Computed values

compound & space group & experimental value & functional & remark & volume per atom [Å³/atom] \\
\hline
Be1 Br2 & Ibam & volume = 26.77 Å³/atom (diffraction) & revPBE & it relaxed far from the starting structure & 50.9 \\
AgAuTe4 & P2/c & volume = 27.81 Å³/atom (diffraction) & optB86b-vdW & - & 27.9 \\